Calculated properties

According to SevenNet-l3i5 (machine-learned potential), Cu2Al (#139) has an average volume per atom of 12.7 Å³/atom. According to DFT (r2SCAN), Cs6TeSO8F2 (F-43m) has an average volume per atom of 24.8 Å³/atom. At the DFT (PBEsol) level, InF3 (R-3c) (-3% biaxial strain in the (0001) plane) (remark: doubtful: the pseudopotential, basis or grid may have caused an error) shows an average volume per atom of 14.3 Å³/atom. As measured, unstrained InF3 (R-3c) has a volume of 15.19 Å³/atom (diffraction). According to DFT (r2SCAN), CaAuBi (P63/mmc) (at 8 GPa) has an average volume per atom of 23.7 Å³/atom. In experiments on CaAuBi (F-43m) at ambient pressure, the volume is 26.80 Å³/atom (diffraction). At the r2SCAN+D3(BJ) level, C4Te6 (#14) shows an average volume per atom of 26.9 Å³/atom. According to DFT (PBEsol), Ag4Cd2Sn2SOTe6 (#8) has an average volume per atom of 28.8 Å³/atom. According to DFT (LDA), Rb2CuAuC4 (#123) has an average volume per atom of 23.1 Å³/atom. According to LDA+U, VO2 (Fm-3m) has an average volume per atom of 8.6 Å³/atom. As measured, VO2 (P21/c) has a volume of 9.84 Å³/atom (diffraction). At the r2SCANh level, K2S5 (#12) shows an average volume per atom of 24.8 Å³/atom. When K2S5 (P212121) is measured, the volume is 26.66 Å³/atom (diffraction). According to DFT (LDA), Mg4Sc5Ni (#123) (uniaxial strain ε = +2% along [001]) has an average volume per atom of 20.5 Å³/atom. At the r2SCAN+rVV10 level, Sn2Te (#63) shows an average volume per atom of 36.2 Å³/atom. At the PET-MAD-S 1.6 (machine-learned potential) level, Ta4Ti3 (#191) shows an average volume per atom of 17.7 Å³/atom.